Ba2CdH6 (space group I4/mmm) by SCAN+rVV10 -> electron effective mass 0.47 m_0
α-quartz SiO2 (space group P3_221, #154), [0001]–[11-20] shear strain: +4.5% by HSE06 -> average nearest-neighbor distance 1.607 Å, minimum distance from Si to its nearest neighbors 1.602 Å, maximum first-shell Si–neighbour separation r_max 1.617 Å
Co3CuTi2 (space group P3m1), at 4.5 GPa by r2SCAN -> magnetization M 0.74 μ_B/atom
Cd1 O3 Ti1 (space group I4/mcm, #140) by PBEsol -> calculated direct gap E_g,dir 1.803 eV; vs experiment: Cd1 O3 Ti1 (Pnma): band gap = 2.8 eV (powder, diffuse reflectance)
Al4 Ga1 N2 P3 (space group R3m, #160) by PET-OMat-S (machine-learned potential) -> E_form -0.53 eV atom⁻¹
NbW6Al (space group P4/mmm) by MACE-MPA-0 (machine-learned potential) -> elastic stiffness coefficient c44 95.78 GPa, Poisson's ratio (Voigt–Reuss–Hill average) 0.349, v_L (polycrystal) 5.241 km/s, v_t (polycrystal) 2.523 km/s, Debye temperature from elastic constants 334.4 K
As3 Ga1 In3 Sb1 (space group Amm2, #38) by HSE06 -> bulk modulus B 57 GPa
Al1 Ge1 Mn1 (space group I4mm, #107) by RPA@PBEsol (remark: doubtful: it includes the strain energy of another functional's geometry) -> E_form -0.20 eV atom⁻¹
Al2 O4 Sr1 (space group P2_1, #4), -1.5% biaxial strain in (010), no Poisson relaxation by r2SCAN -> median photon energy of the optical transitions 11.97 eV, E_strain 4.559 meV/atom, avg. in-plane stress (+ = tension) -3.256 GPa
Al2 Ca1 Cd2 Mg1 (space group P-3m1, #164) by SevenNet-0 (machine-learned potential) -> elastic stiffness coefficient c44 13.33 GPa, Poisson's ratio (Voigt–Reuss–Hill average) 0.340, v_L (polycrystal) 4.061 km/s, v_t (polycrystal) 2.002 km/s, Debye temperature from elastic constants 237.4 K
CoB (space group Pnma) by PBEsol -> Debye temperature from elastic constants 780.2 K; vs experiment: Debye temperature = 696 K (calorimetric, low-temperature specific heat)
Cd3 Pb1 Se1 Te3 (space group P3m1, #156) by HSE06 -> calculated bandgap energy 1.26 eV